When a neutral Si vacancy (site 1 of 2) in GeSi2N4 (space group P21/m) (28-atom cell) is calculated with SCAN (remark: doubtful), the net magnetic moment of the simulation cell (spin only) is 4 μB.
We ran MACE-MPA-0 (machine-learned potential) on InGaN2 (space group P3m1, No. 156) and found that its volume per atom is 13.8 Å³/atom.
When hexagonal diplatinum silicide is calculated with PBEsol, the volume per atom is 14.4 Å³/atom. Measurements on Pt2Si (I4/mmm) find a volume of 15.49 Å³/atom (diffraction).
When Fe5ZnO8 (space group F-43m, No. 216) is calculated with LDA, the near-Fermi-level density of states (DOS, window half-width ≈ 0.4 eV) is 0.486 states/eV per atom, the spin polarisation near the Fermi level is -38.16 % and the largest on-site spin moment is 3.890 μB.
When a neutral selenium vacancy (V_{Se}) in trigonal elemental selenium (27-atom cell, chemical potentials of the pure elements) is calculated with LDA (remark: doubtful: it includes the strain energy of another functional's geometry), the E_form is 1.68 eV.
When C substituting for N (next to 3 In and 3 Sc) in Sc3InN4 (space group R-3m) (1 in 16) is calculated with PBEsol, the ΔE_sub is 3.67 eV.
When Sb substituting for S (site 2 of 3) in Mo2S3Se (space group P3m1) (8.33% Sb) is calculated with PBE+D3(BJ), the a-axis lattice constant is 3.202 Å, the unit cell dimension c is 12.19 Å, the average of the 3 shortest interatomic distances from the doping site is 2.725 Å and the atomic volume change ΔΩ/Ω0 is 1.112 %.
We ran r2SCAN on an ultrathin sheet of boron monoarsenide (BAs) (space group P-6m2, No. 187) (4 ML) (remark: doubtful) and found that its CBM depth below vacuum is 4.50 eV.
We ran PET-MAD-S 1.6 (machine-learned potential) on the zinc-blende gallium(III) antimonide(110) surface (space group F-43m, No. 216) (film thickness 8.8 Å) and found that its surface energy per unit area is 0.57 J/m2.
When an ultrathin sheet of PbGa2GeTe2 (space group C2/m, No. 12) (1-layer) is calculated with LDA, the vacuum work function is 4.39 eV.
We ran r2SCAN on a slab cut parallel to the (11-20) plane of ThPb (~9 Å thick, outermost Pb replaced by Ge) and found that its near-Fermi-level density of states (DOS, window half-width ≈ 0.2 eV) is 0.685 states/eV per atom.
We ran PET-OMat-S (machine-learned potential) on the ScAlN2(010) surface (space group Pmmn, No. 59) (film thickness 8.7 Å) and found that its surface energy per unit area is 0.97 J/m2.